Simulation summary

intermetallic FeCo₂Pt (space group Pmmm, no. 47); EAM (force field) (remark: without LO-TO splitting); highest zone-center phonon 288 cm⁻¹
platinum nickel germanide (PtNiGe₂) (space group P2₁/c, no. 14), (010) surface plane, 11.9 Å thick film; DFT-PBEsol; density of states within about 0.2 eV of the Fermi level 0.354 states/eV per atom
tungsten(IV) sulfide, two-dimensional (2D) nanosheet; DFT-HSE06; electron affinity 3.50 eV
ordered CaSe₀.₂₅S₀.₇₅ (space group Pm3̄m, no. 221); DFT-r2SCAN; shear modulus (Hill average) 41.20 GPa; Young's modulus (Hill average) 100.0 GPa; energy of mixing from CaS and CaSe in the Fm-3m structure 12.58 meV/atom; Poisson's ratio (Hill average) 0.214; longitudinal speed of sound in a polycrystal 6.237 km/s; transverse speed of sound in a polycrystal 3.764 km/s
hafnium titanium niobium carbide (HfTi₂Nb₃C₆) (space group C2/m, no. 12); DFT-PBEsol; volume 10.9 Å³ per atom
intermetallic Mg₃Cd₄ (space group C2/m, no. 12); DFT (LDA); density 6.178 g/cm³; mean distance to the nearest neighbour 2.946 Å; lattice constant a 9.573 Å; lattice constant b 3.204 Å; lattice constant c 9.180 Å; β of the conventional cell 93.95 °
intermetallic Fe₂Co (space group Fmmm, no. 69); PET-OMat-S (machine-learned potential); volume 11.5 Å³ per atom
Mg3S2Te (space group P3m1), Sb substituting for Mg (next to 1 S and 3 Te), 1 in 12; RPBE+D3 (remark: doubtful: it includes the strain energy of another functional's geometry); substitution energy 3.30 eV
L10 NiPd (space group P4/mmm, no. 123), (110) surface plane, 5.6 Å thick film; DFT-PBEsol; work function 5.05 eV
B₃Al₂As₅ (space group C2, no. 5), (100) surface plane, 16.5 Å thick film; DFT-PBEsol; ionization energy 4.63 eV
ordered Ga₀.₂₅Al₀.₇₅N (space group P4̄3m, no. 215), neutral V_Ga center, 32 atoms/cell; DFT-PBE; calculated widest gap near the Fermi level 2.587 eV; calculated gap between filled and empty levels 0.615 eV; vs experiment: Ga0.25Al0.75N (alloy, P63mc): band gap 5.2 eV (film, doped, 295 K, photoluminescence)
barium zirconium lead oxide (Ba₂ZrPbO₆) (space group P4/mmm, no. 123); DFT-PBEsol; lattice constant a 4.232 Å; lattice constant c 8.420 Å; density 7.368 g/cm³; mean distance to the nearest neighbour 2.270 Å; mean distance from Zr to its 6 nearest neighbours 2.096 Å